Simulation summary

formula  symmetry  case  theory  result  experimental value
VS  P-6m2  -  DFT (PBEsol)  density of states within about 0.2 eV of the Fermi energy 0.717 states/eV per atom; average electron speed at the Fermi level 3.629 10⁵ m/s; intraband plasma frequency ωp (isotropic average) 4.726 eV; Drude ħω_p (ab-plane component) 4.274 eV; unscreened plasma frequency along c 5.519 eV; orientation-averaged ρλ product 9.061 10⁻¹⁶ Ω m²  -
Zn2In2Ca  Fmmm  -  DFT (PBEsol)  density of states within about 0.4 eV of the Fermi energy 0.378 states/eV per atom; maximum zone-centre vibrational frequency of the computational cell 241.3 1/cm  -
Mg3Pd2  P-3m1  -  DFT (PBEsol)  volume per atom 18.5 Å³ per atom  -
In2C3  C2/m  -  DFT (r2SCAN)  E_form 0.72 eV per atom  -
Au3Cu  Pm-3m  +2% biaxial strain in the (110) plane  DFT-LDA  volume per atom 15.6 Å³ per atom  unstrained Au3Cu (Pm-3m): volume 15.58 Å³/atom (diffraction)
IrAsO4  I41md  -  hybrid DFT (HSE06)  net spin moment 0.00 μB/atom  -
Mg3BN3  P63/mmc  +1% biaxial strain in the (11-20) plane  PET-OMat-S (machine-learned potential)  volume per atom 12.8 Å³ per atom  unstrained Mg3BN3 (P63/mmc): volume 12.46 Å³/atom (diffraction)
AlGa3N4  P-43m  +1.6% uniaxial deformation along [001], cell otherwise fixed  DD-RSH-CAM  theoretical bandgap 3.91 eV  AlGa3N4 (alloy, P63mc): band gap 3.95 eV (film, 106 nm, 300 K, spectroscopic ellipsometry)
Al2ZnPtSr  I4mm  -  DFT (r2SCAN)  lowest optical phonon frequency at Γ (imaginary shown as negative) 93.11 1/cm  -
PdOsAs  F-43m  -  DFT (PBEsol)  lowest optical phonon frequency at Γ (imaginary shown as negative) 192.4 1/cm  -
Co3Mn  R-3m  -  DFT (r2SCAN)  lowest optical phonon frequency at Γ (imaginary shown as negative) 102.1 1/cm  -
Al2Zr5  C2/m  pressure: 6 GPa  DFT (r2SCAN)  lowest optical phonon frequency at Γ (imaginary shown as negative) 111.2 1/cm  -